Q: What does WC give for the (0001) facet of ilmenite-type ZnTiO₃ [R3̄] (9.2 Å thick)?
A: The calculated Eg (direct) is 3.284 eV.
Measurements on bulk ZnTiO3 (R-3) find a band gap of 3.1 eV.

Task: estimate the LDA result for a chlorine-for-selenium substitution (site 1 of 4) in HfSSe [P3m1] (25% Cl-doped) (remark: doubtful).
Answer: total spin moment ms of the cell 0.001 μ_B and largest atomic spin magnetic moment 0.000 μ_B

Task: estimate the r²SCAN result for the (100) surface of La2Ni2In [P4/mbm] (11.3 Å film).
Answer: work function 2.6 eV

Task: estimate the PBE result for the (112̄0) facet of NaNCO [R3m] (3.5 Å thick) (remark: doubtful: it includes the strain energy of another functional's geometry).
Answer: γ_surf 0.2 J m⁻²

Task: estimate the PBEsol result for the (100) surface of ZrTiSi2 [Pmn21] (5.6 Å film).
Answer: γ_surf 2.1 J m⁻²

Task: estimate the r²SCAN result for the (010) facet of WMoSi₄ [Cmmm] (11.7 Å thick).
Answer: work function 4.6 eV

Task: estimate the LDA result for ScAlO₃ [R3c].
Answer: mean atomic volume 9 Å3/atom
Experimentally, ScAlO3 (Pnma) has a volume of 9.30 Å³/atom (293 K, diffraction).

Q: What does r²SCAN give for a neutral nickel-site vacancy in Ru₃Ni [P6̄m2] (in-plane strain: +1% biaxial, plane: (0001), cell size: 36 atoms, μ_Ru at the Ru-rich limit) (remark: doubtful: it includes the strain energy of another functional's geometry)?
A: The E_f is 2.2 eV.

Q: What does WC give for AlGa₂N₃ [Cmc2₁]?
A: The GaN–AlN mixing energy (P63mc endmembers as reference) is -1.119 meV/atom.

Task: estimate the PET-OMat-S (machine-learned potential) result for the (10-10) surface of Zr2NbN3 [P-3m1] (5.6 Å film).
Answer: γ_surf 2.2 J m⁻²

Task: estimate the PBEsol result for the (112̄0) facet of MgZr [R3̄m] (7.6 Å thick).
Answer: work function 3.5 eV

Task: estimate the r²SCAN result for a neutral hydrogen self-interstitial in α-LiH₂N [I4̄] (64-atom simulation cell, with respect to the elemental phases) (remark: doubtful: it includes the strain energy of another functional's geometry).
Answer: E_f 2.4 eV

Q: What does r²SCAN give for the (001) surface of rock-salt PbTe [Fm-3m] (16.1 Å film) (remark: doubtful: it includes the strain energy of another functional's geometry)?
A: The γ_surf is 0.2 J m⁻².

Task: estimate the revPBE result for the (11-20) surface of Ti2CoCuSb2 [R3m] (8.4 Å film).
Answer: work function 4.2 eV

Task: estimate the PBE result for a neutral silver-site vacancy in AuAg [R3̄m] (32-atom host supercell, Au-rich regime).
Answer: E_f 0.5 eV

Q: What does PET-MAD-S 1.6 (machine-learned potential) give for SnGeSc₄Te₈ [C222]?
A: The mean atomic volume is 30 Å3/atom.

Q: What does LDA give for AlAs [Cmc2₁] (remark: doubtful)?
A: The a-axis lattice constant is 3.977 angstrom, the b-axis length is 6.885 angstrom, the lattice parameter c is 6.538 angstrom and the average nearest-neighbor distance is 2.438 angstrom.

Task: estimate the PBE result for the (001) surface of Ru2GeSi [P21] (9.7 Å film).
Answer: work function 4.5 eV

Q: What does PBE+D3(BJ) give for β-Ge₃N₄?
A: The calculated widest band gap in the vicinity of the Fermi level is 1.923 eV and the calculated occupied-unoccupied gap is 1.923 eV.

Q: What does PBEsol give for neutral molybdenum on the titanium site in Ti₂MoAl [Fm3̄m] (calculated in a cell of 32 atoms)?
A: The average DOS within approximately ±0.4 eV of the Fermi level is 0.661 states/eV per atom.

Q: What does r²SCAN give for HfWN₂ [P6̄m2]?
A: The average DOS within approximately ±0.2 eV of the Fermi level is 0.116 states/eV per atom.

Task: estimate the MACE-MPA-0+D3(BJ) (machine-learned potential) result for a neutral selenium self-interstitial in W₃MoS₄Se₄ [P1] (24-atom simulation cell, with respect to the elemental phases).
Answer: E_f 2.0 eV

Q: What does PBE+D3(BJ) give for As substituting for S (site 4 of 6) in PdTiMoS6 [Cm] (1 in 18)?
A: The ΔE_sub is 1.1 eV.

Task: estimate the PBEsol result for the (010) facet of GaAl₂P₃ [Imm2] (11.6 Å thick).
Answer: E_vac − E_CBM 4.4 eV

Task: estimate the r²SCAN+rVV10 result for the (010) surface of La2ScInO6 [P21/c] (5.9 Å film) (remark: doubtful: it includes the strain energy of another functional's geometry).
Answer: γ_surf 1.4 J m⁻²

Q: What does optB88-vdW give for a neutral molybdenum-site vacancy in WMoSe₄ [P6̄m2] (24-atom supercell at -1.6% equibiaxial strain parallel to (0001), pure elements as reservoirs)?
A: The E_f is 4.6 eV.

Task: estimate the AM05 result for Zr substituting for Hf in HfTi2C3 [P-3m1] (1 in 4).
Answer: average DOS within approximately ±0.4 eV of the Fermi level 0.161 states/eV per atom

Q: What does MACE-MPA-0 (machine-learned potential) give for Ga₂AlBi₃ [I4̄m2] (remark: without LO-TO splitting)?
A: The ω_max(Γ) is 252 cm⁻¹.

Task: estimate the LDA result for the (112̄0) facet of ScGaN₂ [R3̄m] (7.7 Å thick).
Answer: VBM depth below vacuum 4.2 eV

Task: estimate the LDA result for a sheet of HfZrTiS6 [R3] (1 layer).
Answer: E_vac − E_CBM 5.6 eV

Q: What does PW91 give for MnFePdNi₅ [Amm2] (remark: doubtful: it includes the strain energy of another functional's geometry)?
A: The ΔEf is -0.1 eV per atom.

Q: What does PBE give for the (112̄0) facet of Mo₃CrN₄ [P6̄m2] (5.6 Å thick) (remark: doubtful)?
A: The γ_surf is 2.1 J m⁻².